Zr3S2Se4 (P-3m1) was studied in rVV10, where its lowest optical phonon frequency at Γ (imaginary shown as negative) equals 21.52 cm⁻¹.
Within r²SCAN, Be2CuInS4 (I-42m) is found to have a me* of 0.30 mₑ.
TiZnAl2 (I4/mmm) was studied in r²SCAN, where its atomic volume equals 15.6 Å³/atom.
ordered In0.5Ga0.5N (I-42d) was studied in evGW0@r2SCAN, where its calculated band gap Eg equals 1.21 eV. Measurements on In0.5Ga0.5N (alloy, wurtzite, P63mc) find a band gap of 1.75 eV (film, 295 K, optical absorption).
Rh6SnSb (Fm-3m) was studied in mBEEF, where its atomic volume equals 14.8 Å³/atom.
Within PBEsol, CdZn2Se2Te (P3m1) is found to have a VRH shear modulus G of 20.19 GPa, a Young's modulus (Voigt–Reuss–Hill average) of 53.78 GPa, an elastic constant C11 of 81.25 GPa, an elastic constant C12 of 37.22 GPa, an elastic constant C13 of 35.65 GPa and an elastic constant C33 of 102.2 GPa.
RbLiZnO2 (P3m1) was studied in PET-OMAD-S (machine-learned potential), where its elastic constant C44 equals 40.39 GPa, its ν (Hill average) equals 0.252, its longitudinal wave speed cL in a polycrystal equals 5.218 km s⁻¹, its polycrystalline shear wave velocity equals 3.006 km s⁻¹ and its θD from the mean sound velocity equals 419.5 K.
Ca3MgCu2 (P4/mmm) (-0.5% biaxial strain in the (100) plane) was studied in HSE06, where its lowest optical phonon frequency at Γ (imaginary shown as negative) equals 67.33 cm⁻¹.